DFT results

Tutton salt K2Co(SO4)2·6H2O by r2SCAN+U => volume 10 Å³/atom; vs observed: volume 10.63 Å³/atom (diffraction)